r2SCAN, averaged at 300 K predicts that NbSe2Br2 [C2/m] has an average effective mass of holes of 1.95 m_0.
r2SCAN, of the electrons alone, at long wavelengths predicts that NaLiBr2 [Pmc2_1] has a refractive index n of 1.559 and a birefringence magnitude of 0.011.
r2SCAN, averaged at 300 K predicts that TlIn2Cl3 [Cmcm] has an average effective mass of holes of 0.41 m_0.
the Bethe-Salpeter equation (on r2SCAN's bands) gives K2LiAlH3F3 [R-3m] a singlet–triplet exchange splitting of the lowest exciton of 336.0 meV and a lowest singlet exciton binding energy from the Bethe–Salpeter equation of 1.063 eV.
HSE06 predicts that germanium diiodide (GeI2) [R-3m] has a calculated band gap E_g of 2.6 eV. Measurements on GeI2 (P-3m1) find a band gap of 2.59 eV (optical measurement).
r²SCAN gives RbTlI2Br2 [I4mm] a ρ_calc of 4.56 g cm⁻³, a signed distance to the hull of all other phases (positive above) of 4 meV per atom and a cohesive energy per atom of 2.33 eV atom⁻¹.
r²SCAN gives Li3NbS4 [I-42m] a ρ_calc of 2.31 g cm⁻³ and a cohesive energy per atom of 4.21 eV atom⁻¹. As measured, Li3NbS4 (rock salt) has a density of 2.92 g/cm³ (powder, mechanochemically prepared, may contain amorphous phase, gas pycnometry).
LDA predicts that LiCuAl [Pnma] has a ΔE_f of -0.2 eV atom⁻¹.
G0W0 with spin-orbit coupling gives caesium sulfide (Cs2S) [P6_3/mmc] a calculated band gap E_g of 4.2 eV.
r2SCAN+rVV10 with independent particles and HSE06's gap, at 589 nm gives calcium metaborate-I a double refraction at 589 nm (if that is longer than the direct-gap wavelength) of 0.107 and a refractive index at 589 nm (for photon energies below the direct gap) of 1.65.
r²SCAN predicts that LiTi2O3(OH)3 [Cm] has a magnetic moment of 0.0 μB/atom.
r2SCAN+rVV10 predicts that rubidium tetrafluoroborate (RbBF4) [F-43m] has a magnetic moment of 0.0 μB/atom.
an independent-particle absorption spectrum (r2SCAN+rVV10, shifted to HSE06's gap) gives K2SnI4 [C2/m] a birefringence at a wavelength of 589 nm of 0.168, a n at 589 nm of 2.13 and a calculated absorption onset relative to the band gap of 0.02 eV.
r2SCAN+rVV10 predicts that K3Be2F7 [P21/c] has a magnetic moment of 0.0 μB/atom.
r²SCAN predicts that Pb2HgBr6 [R-3] has a conduction-band density of states effective mass of 3.75 m_0, an effective electron mass m_n* in the direction of lowest mass of 1.99 m_0, a maximum directional electron effective mass of 5.65 m_0, an energy separation to the next conduction band at the CBM of 1.07 eV, a DOS effective mass m_d* for holes of 7.21 m_0 and an effective hole mass m_h* along the direction of smallest mass of 2.03 m_0.
r2SCAN+rVV10 gives TaMoSe4 [Pm] a ΔE_f of -0.8 eV atom⁻¹.
r²SCAN predicts that Pd2BiTe [P-6m2] has a ρ_calc of 10.28 g cm⁻³, a signed distance to the hull of all other phases (positive above) of -1 meV per atom, a cohesive energy per atom of 3.54 eV atom⁻¹ and a D(E_F) of 0.47 per eV per atom.
anisotropic Eliashberg theory in PBEsol predicts that Ti6AuIn [Pm-3] has a T_c (aniso. Eliashberg) of 1.8 K.
HSE06 gives Li2HgI4 [Pmm2] a ΔE_f of -0.9 eV atom⁻¹.
r²SCAN predicts that ZnHfF6 [R-3] has a K_0 of 14 GPa, a modulus of rigidity of 24 GPa and a Young's modulus of elasticity of 45 GPa.
HSE06 gives Rb3Ag3Sn14Sb6 [Pm-3] a calculated band gap E_g of 0.2 eV.
HSE06 gives K2NiF4-type barium orthostannate a calculated direct gap E_g^dir of 4.72 eV.
r²SCAN gives Y2Pt2Pb [P4/mbm] a ρ_calc of 11.45 g cm⁻³, a signed distance to the hull of all other phases (positive above) of -19 meV per atom, a cohesive energy per atom of 5.62 eV atom⁻¹ and a D(E_F) of 0.45 per eV per atom.
an independent-particle absorption spectrum (r2SCAN+rVV10, shifted to HSE06's gap) gives Li2BeO2 [P-3m1] (gap: HSE06, wavelength: 589, thickness: 500) an Abbe value of 63.9.